crystal  space group  system  experimental value  theory  remark  result
InGa2SbAs4  Pmm2, #25  with the lattice vectors of InGa2AlAs4  -  r2SCAN+SOC  -  electronic DOS in a window of about ±0.2 eV centered on the Fermi energy 0.292 states/eV per atom
scandium disilicide  Cmcm, #63  -  -  DFT-HSE06  -  electronic DOS in a window of about ±0.2 eV centered on the Fermi energy 0.302 states/eV per atom
intermetallic ScHfRuCu  F-43m, #216  -  -  DFT-r2SCAN  -  electronic DOS in a window of about ±0.2 eV centered on the Fermi energy 0.526 states/eV per atom; average vF 4.982 10⁵ m/s; unscreened plasma energy averaged over polarisation directions 4.670 eV; bulk resistivity × MFP, directional mean 12.38 10⁻¹⁶ Ω m²
full-Heusler TiRu2Sn  -  -  -  DFT-PBEsol  -  electronic DOS in a window of about ±0.2 eV centered on the Fermi energy 0.136 states/eV per atom
intermetallic SrMgAgAl2  Imm2, #44  -  -  DFT-HSE06  -  electronic DOS in a window of about ±0.2 eV centered on the Fermi energy 0.408 states/eV per atom
intermetallic MoAl2Cu  Pmmm, #47  -  -  DFT-PBEsol  -  electronic DOS in a window of about ±0.2 eV centered on the Fermi energy 0.544 states/eV per atom; average vF 5.094 10⁵ m/s; Hill-averaged shear modulus GH 61.56 GPa; E_Hill 163.0 GPa; unscreened plasma energy averaged over polarisation directions 5.659 eV; bulk resistivity × MFP, directional mean 8.950 10⁻¹⁶ Ω m²
CaLa2Zn3  P4/mmm  -  -  DFT (LDA)  -  electronic DOS in a window of about ±0.2 eV centered on the Fermi energy 0.806 states/eV per atom
intermetallic CoAu3  P4/mmm, #123  -  -  DFT-PBEsol  not the ground state  electronic DOS in a window of about ±0.2 eV centered on the Fermi energy 1.012 states/eV per atom; average vF 3.168 10⁵ m/s; spin polarization near the Fermi level -67.75 %; Hill-averaged shear modulus GH 37.10 GPa; E_Hill 104.1 GPa; C11 243.3 GPa
intermetallic Pt2AuCu3  P4/mmm, #123  -  -  WC  doubtful: the average over energy may be far from the value at the Fermi level itself, and can even change the other way  electronic DOS in a window of about ±0.2 eV centered on the Fermi energy 0.419 states/eV per atom
In3BN2P2  P-4m2, #115  +1.5% equibiaxial strain in (001), other strain components zero  -  DFT-r2SCAN  -  electronic DOS in a window of about ±0.2 eV centered on the Fermi energy 0.091 states/eV per atom; E_strained − E_unstrained 5.665 meV per atom; average of the two in-plane principal stresses (tension taken as positive) 3.511 GPa
Heusler NbCo2Al  -  under biaxial strain of +1.6% in the (001) plane  unstrained NbCo2Al (Fm-3m): ordered moment 0.67 μB (for Co)  WC  -  electronic DOS in a window of about ±0.2 eV centered on the Fermi energy 0.375 states/eV per atom; average vF 2.927 10⁵ m/s; spin polarization near the Fermi level 47.84 %; maximum local spin moment 0.948 μ_B
intermetallic V4PtZn  P4/mmm, #123  -  -  DFT (LDA)  -  electronic DOS in a window of about ±0.2 eV centered on the Fermi energy 1.053 states/eV per atom
Cr3Si-type Mo3Sn  -  under biaxial strain of -1% in the (001) plane  -  TM  -  electronic DOS in a window of about ±0.2 eV centered on the Fermi energy 0.587 states/eV per atom
Sc6Al2CN  Fm-3m  -  -  r2SCAN+rVV10  -  electronic DOS in a window of about ±0.2 eV centered on the Fermi energy 0.313 states/eV per atom
C3GeSi6  R3m, #160  -  -  DFT-r2SCAN  -  electronic DOS in a window of about ±0.2 eV centered on the Fermi energy 0.144 states/eV per atom
NiAu3  P4/mmm  -3% biaxial strain in the (001) plane  -  mBEEF  -  electronic DOS in a window of about ±0.2 eV centered on the Fermi energy 0.636 states/eV per atom; average vF 4.909 10⁵ m/s
cobalt monosilicide  C2/m, #12  with the lattice vectors of PtSi  -  SCAN  -  electronic DOS in a window of about ±0.2 eV centered on the Fermi energy 0.724 states/eV per atom; average vF 3.759 10⁵ m/s
A15 V3Ir  Pm-3n, #223  +2.25% shear, axes [001] and [110]  -  DFT-PBEsol  -  electronic DOS in a window of about ±0.2 eV centered on the Fermi energy 0.663 states/eV per atom; E_strained − E_unstrained 2.293 meV per atom; shear stress τ 2.469 GPa
intermetallic LaLu2Cu  P4mm, #99  -  -  r2SCAN+SOC  -  electronic DOS in a window of about ±0.2 eV centered on the Fermi energy 1.380 states/eV per atom; average vF 2.424 10⁵ m/s
LaLuPS  R3m  -  -  optB88-vdW  -  electronic DOS in a window of about ±0.2 eV centered on the Fermi energy 0.348 states/eV per atom; average vF 6.613 10⁵ m/s
SrAgZnGa  R3m  on the lattice of SrPdZnGa  -  DFT-r2SCAN  -  electronic DOS in a window of about ±0.2 eV centered on the Fermi energy 0.444 states/eV per atom; average vF 6.231 10⁵ m/s; unscreened plasma energy averaged over polarisation directions 5.145 eV; free-carrier plasma energy in the ab plane 5.952 eV; bulk resistivity × MFP, directional mean 14.88 10⁻¹⁶ Ω m²; ρλ perpendicular to the c-axis 11.40 10⁻¹⁶ Ω m²
VWIrCu  Pmmm  -  -  HSE12  -  electronic DOS in a window of about ±0.2 eV centered on the Fermi energy 0.386 states/eV per atom; average vF 6.269 10⁵ m/s
tantalum silicide Ta3Si  I4/mmm, #139  with the lattice vectors of Zr3Si  -  vdW-DF-cx  -  electronic DOS in a window of about ±0.2 eV centered on the Fermi energy 1.355 states/eV per atom; average vF 2.227 10⁵ m/s
barium zirconium phosphide BaZrP2  R-3m, #166  -  -  DFT-r2SCAN  -  electronic DOS in a window of about ±0.2 eV centered on the Fermi energy 0.130 states/eV per atom
HfPt2Se4Te2  P-3m1, #164  -  -  DFT-PBEsol  doubtful  electronic DOS in a window of about ±0.2 eV centered on the Fermi energy 0.322 states/eV per atom
titanium tungsten carbide TiW2C2  Immm, #71  -  -  DFT-HSE06  -  electronic DOS in a window of about ±0.2 eV centered on the Fermi energy 0.326 states/eV per atom; Hill-averaged shear modulus GH 160.6 GPa; E_Hill 404.2 GPa; Voigt-Reuss-Hill Poisson ratio ν_VRH 0.258; isotropic aggregate VP 6.255 km s⁻¹; vt (polycrystal) 3.570 km s⁻¹
intermetallic ZrMoIr6  P4/mmm, #123  -  -  DFT-r2SCAN  -  electronic DOS in a window of about ±0.2 eV centered on the Fermi energy 0.378 states/eV per atom
tin lead germanide SnPbGe4  Imm2, #44  +4.5% shear, axes [010] and [100]  -  vdW-DF-cx  -  electronic DOS in a window of about ±0.2 eV centered on the Fermi energy 0.162 states/eV per atom; E_strained − E_unstrained 3.086 meV per atom; shear stress τ 0.721 GPa
intermetallic Pt5Cd  C2/m, #12  with the lattice vectors of Pt5Zn  -  DFT-r2SCAN  -  electronic DOS in a window of about ±0.2 eV centered on the Fermi energy 0.954 states/eV per atom
intermetallic VTa  P4/nmm, #129  with the lattice vectors of VW  -  DFT (LDA)  -  electronic DOS in a window of about ±0.2 eV centered on the Fermi energy 1.343 states/eV per atom; average vF 4.402 10⁵ m/s
yttrium titanium oxide Y3TiO  Pm-3m, #221  -  -  DFT-PBEsol  -  electronic DOS in a window of about ±0.2 eV centered on the Fermi energy 1.276 states/eV per atom; spin polarization near the Fermi level 7.72 %; Hill-averaged shear modulus GH 41.84 GPa; E_Hill 105.0 GPa; C11 107.3 GPa; C12 53.29 GPa
intermetallic CoNi3Cu2  P2/m, #10  -  -  DFT-PBEsol  -  electronic DOS in a window of about ±0.2 eV centered on the Fermi energy 1.090 states/eV per atom; spin polarization near the Fermi level -64.07 %; Hill-averaged shear modulus GH 88.15 GPa; E_Hill 231.8 GPa; maximum local spin moment 1.675 μ_B; Voigt-Reuss-Hill Poisson ratio ν_VRH 0.315